With HSE06 hybrid DFT, we obtain for Au2SbTe (#187) an atomic volume of 24.2 Å3/atom. Calculations on ScZrTaO6 (#102) (biaxial ε∥ = +1.2%, (001) plane) with MACE-MPA-0+D3(BJ) (machine-learned potential) yield an atomic volume of 12.6 Å3/atom. With HSE03, we obtain for gamma-molybdenum monocarbide (biaxial ε∥ = +1%, (0001) plane) an atomic volume of 10.3 Å3/atom. With HSE06+D3(BJ), we obtain for ordered PtS0.6SeTe0.4 (#156) (biaxial ε∥ = -1%, (0001) plane) (remark: doubtful: it relaxed to a cell whose proportions differ from the given one's by over 8%) an atomic volume of 19.2 Å3/atom. Calculations on Mn2FeNi (#25) (under 4 GPa pressure) with MACE-MPA-0 (machine-learned potential) yield an atomic volume of 10.7 Å3/atom. Calculations on Sc3Co6Cd2In (#12) with DFT (PBEsol) yield an atomic volume of 14.2 Å3/atom. Calculations on B20 NiSi (P213) with DFT-LDA yield an atomic volume of 10.9 Å3/atom. As measured, NiSi (Pnma) has a volume of 12.09 Å³/atom (diffraction). With DFT (PBEsol), we obtain for In4AuCu (#97) an atomic volume of 20.4 Å3/atom. Calculations on Bi2STeBr2 (P3m1) with optB88-vdW yield an atomic volume of 32.9 Å3/atom. Calculations on BeCd5Se2Te4 (P3m1) with TM yield an atomic volume of 30.2 Å3/atom. Calculations on Sc6O (#162) (under 1.5 GPa pressure) with DFT (PBEsol) yield an atomic volume of 19.7 Å3/atom. Calculations on PdSe5 (P2/m) with PET-OMAD-S (machine-learned potential) yield an atomic volume of 20.9 Å3/atom. With r2SCAN+D3(BJ), we obtain for CsLi2AsBr6 (#148) an atomic volume of 33.5 Å3/atom. Calculations on marcasite-type ruthenium diantimonide (#58) with TM yield an atomic volume of 20.9 Å3/atom. As measured, RuSb2 (Pnnm) has a volume of 21.05 Å³/atom (diffraction). Calculations on TeO3 (R-3c) (-1.5% uniaxial strain along [0001]) with DFT (PBEsol) yield an atomic volume of 11.7 Å3/atom. In experiments on unstrained TeO3 (R-3c), the volume is 11.27 Å³/atom (diffraction). With MACE-MPA-0 (machine-learned potential), we obtain for Li2Ag2TiSe4 (#21) an atomic volume of 27.0 Å3/atom. Calculations on zinc zirconate (#62) with r2SCAN+D3(BJ)-ATM yield an atomic volume of 11.4 Å3/atom. With GFN1-xTB (tight binding), we obtain for Cu2ZnICl3 (#8) an atomic volume of 25.2 Å3/atom. With DFT (PBEsol), we obtain for Li2TlGaTe4 (I-4) (+2% uniaxial strain along [001]) an atomic volume of 31.4 Å3/atom. Calculations on KRbLaYTe4 (#10) (biaxial ε∥ = -1.6%, (001) plane) with PET-OMat-S (machine-learned potential) yield an atomic volume of 38.4 Å3/atom. With r2SCAN meta-GGA, we obtain for Cr2Tl (#139) an atomic volume of 14.9 Å3/atom. Calculations on ordered LaInSi1.5Ge0.5 (#156) with DFT (PBEsol) yield an atomic volume of 23.3 Å3/atom. With MACE-MPA-0 (machine-learned potential), we obtain for MgPb2SnSe2S2 (#10) an atomic volume of 26.0 Å3/atom. Calculations on lead titanium oxide (#11) with r2SCAN+SOC yield an atomic volume of 15.2 Å3/atom. In experiments on PbTiO3 (P4mm), the volume is 12.62 Å³/atom (298 K, diffraction).